DFT results

Calculations on GeSi3C3Sn (P3m1, trigonal) (+2.4% biaxial strain in the (11-20) plane) with GFN1-xTB (tight binding) yield a calculated band-gap energy of 0.00 eV.
With PET-OMat-S (machine-learned potential), we obtain for h-magnesium monoxide (-0.8% biaxial strain in the (11-20) plane) a volume of 11.3 Å³ per atom. Experiment gives unstrained MgO (Fm-3m) a volume of 9.34 Å³/atom (diffraction).